Within DFT-r2SCAN, the (11-20) surface of CsMnInCl6 [P312] (9.8 Å film) is found to have an ionization energy of 6.33 eV. Within DFT-r2SCAN, the CdHgS2 (100) surface [Pna21, No. 33] (10.8 Å thick film) is found to have an ionization energy of 5.97 eV. Within mTASK, an ultrathin sheet of Tl2ZrBr6 [R-3, No. 148] (2-layer stack) is found to have an ionization energy of 7.16 eV. the La2ZnPtO6 (11-20) surface [R-3, No. 148] (11.4 Å thick film) was studied in DFT-HSE06, where its ionization energy equals 6.41 eV. B substituting for C in a sheet of LiCN4H2O (1 in 4) was studied in HISS (remark: doubtful), where its ionization energy equals 5.85 eV. the Mg2Cd3S3Te2 (11-20) surface [R3m, No. 160] (8.5 Å thick film) was studied in DFT-HSE06, where its ionization energy equals 6.02 eV. The (111) surface of ceria (CeO2) [Fm-3m] (6.2 Å film) was studied in DFT-PBEsol, where its ionization energy equals 6.25 eV. In the lab, CeO2 (Fm-3m) shows an ionisation energy of 7.7 eV (film, (111) face, photoelectron spectroscopy). Within DFT-r2SCAN, the HfZrSn2S8 (100) surface [I-4m2, No. 119] (4.2 Å thick film) is found to have an ionization energy of 6.10 eV. the InCu3O2 (110) surface [Cmce, No. 64] (6.9 Å thick film) was studied in DFT-r2SCAN, where its ionization energy equals 4.64 eV. the RbK2H2F (100) surface [I4/mmm, No. 139] (7.9 Å thick film) was studied in DFT-r2SCAN, where its ionization energy equals 3.38 eV. Within DFT-r2SCAN, the CoSb2O6 (11-20) surface [P-31m, No. 162] (10.4 Å thick film) (remark: not the ground state) is found to have an ionization energy of 6.33 eV. the Pb2CdSe3 (10-10) surface [P-3m1, No. 164] (7.3 Å thick film) was studied in vdW-DF-C09, where its ionization energy equals 4.88 eV. Within HSEsol, the BaCa3Se4 (110) surface [P4/mmm, No. 123] (15.3 Å thick film) is found to have an ionization energy of 4.97 eV. Within DFT (LDA), the InAl3As3Sb (11-20) surface [P3m1, No. 156] (10.4 Å thick film) is found to have an ionization energy of 5.11 eV. the Tl2Cu2GeTe4 (110) surface [Fmm2, No. 42] (8.3 Å thick film) was studied in DFT-PBEsol, where its ionization energy equals 4.92 eV. the BaH2TeO2F4 (100) surface [Pmn21, No. 31] (16.4 Å thick film) was studied in PBEsol+D3(BJ), where its ionization energy equals 6.91 eV. the KCuO2 (100) surface [Cmcm, No. 63] (6.7 Å thick film) was studied in r2SCAN+D3(BJ)-ATM, where its ionization energy equals 3.95 eV. An ultrathin sheet of Bi2STeI2 was studied in DFT-HSE06 (remark: doubtful), where its ionization energy equals 6.66 eV. Within DFT-r2SCAN, the (010) surface of TbTaO4 [C2/c] (5.5 Å film) (remark: doubtful: the cell isn't fully relaxed) is found to have an ionization energy of 5.80 eV. A thin (110)-oriented layer of B4CO4 (with a thickness of about 12 Å, orientation given in the ordered crystal's own axes) was studied in HISS, where its ionization energy equals 8.62 eV. A sheet of CrGaSe3 [P21/m] (2 layers) was studied in DFT-r2SCAN, where its ionization energy equals 5.75 eV. Within DFT (LDA), the (10-10) surface of Ca2PbBr6 [P-31m] (6.3 Å film) is found to have an ionization energy of 6.44 eV. the Cd4HgSTe4 (11-20) surface [R3m, No. 160] (4.5 Å thick film) was studied in EV93, where its ionization energy equals 5.05 eV. Within optB88-vdW, the Pb3CdS4 (100) surface [Imm2, No. 44] (8.1 Å thick film) is found to have an ionization energy of 4.92 eV. A thin (11-20)-oriented layer of RbScS2 (t ≈ 10 Å, outermost Rb atoms replaced with K) was studied in DFT-HSE06, where its ionization energy equals 4.97 eV. Within DFT-HSE06, the Pb3Se2Te (11-20) surface [P-3m1, No. 164] (4.4 Å thick film) is found to have an ionization energy of 5.18 eV. Within DFT-PBEsol, a neutral W vacancy (next to 3 S and 3 Se) in a sheet of W2SnS4Se2 (cell size N_atoms = 27) (remark: doubtful) is found to have an ionization energy of 5.42 eV. The (001) facet of tolovkite (IrSbS) (6.0 Å thick film) was studied in r2SCAN+rVV10, where its ionization energy equals 5.10 eV. The (100) surface of Ga5As3Sb2 [I-4m2] (4.1 Å film) was studied in HISS, where its ionization energy equals 5.45 eV. the KNaHg2Br6 (11-20) surface [R-3, No. 148] (10.7 Å thick film) was studied in DFT-PBEsol, where its ionization energy equals 6.83 eV. the Sr2FeNbO6 (010) surface [P21/c, No. 14] (5.6 Å thick film) was studied in r2SCAN+rVV10 (remark: not the ground state), where its ionization energy equals 3.83 eV. The (100) surface of Cs2RhF4Cl2 [I4/mmm] (3.5 Å film) was studied in PBEsol+SOC, where its ionization energy equals 5.83 eV.